{"formula": "AlZrZn2", "sg": "Amm2", "xc": "DFT-LDA", "volume [Å3/atom]": 16}
{"formula": "orthorhombic barium disilicide", "xc": "r2SCAN meta-GGA", "volume [Å3/atom]": 30, "expt.": "volume 29.03 Å³/atom (diffraction)"}
{"formula": "GaIn3As4", "sg": "P2/m", "case": "at 6 GPa", "xc": "GGA-PBEsol", "volume [Å3/atom]": 20}
{"formula": "Sc2Se2Te", "sg": "Immm", "xc": "vdW-DF3-opt2", "volume [Å3/atom]": 26}
{"formula": "RuAl2", "sg": "Fm-3m", "xc": "r2SCAN meta-GGA", "volume [Å3/atom]": 16}
{"formula": "MnGa", "sg": "Cmcm", "xc": "r2SCAN+rVV10", "volume [Å3/atom]": 14}
{"formula": "Ti3N", "sg": "R-3c", "xc": "PBEsol+U", "volume [Å3/atom]": 14}
{"formula": "Ag3Cd2BiO6", "sg": "C2/m", "case": "-1% biaxial strain in the (010) plane", "xc": "mBEEF", "volume [Å3/atom]": 16}
{"formula": "Hf4AuZn", "sg": "Cmmm", "xc": "r2SCAN meta-GGA", "volume [Å3/atom]": 20}
{"formula": "HfRhPtZn", "sg": "I-4m2", "xc": "SOGGA11", "volume [Å3/atom]": 16}
{"formula": "MgSiO3", "sg": "R3c", "xc": "DFT-LDA", "volume [Å3/atom]": 8, "expt.": "MgSiO3 (Pbca): volume 10.42 Å³/atom (diffraction)"}
{"formula": "Pd2Ga3", "sg": "P-3m1", "xc": "HSE06 hybrid DFT", "volume [Å3/atom]": 16}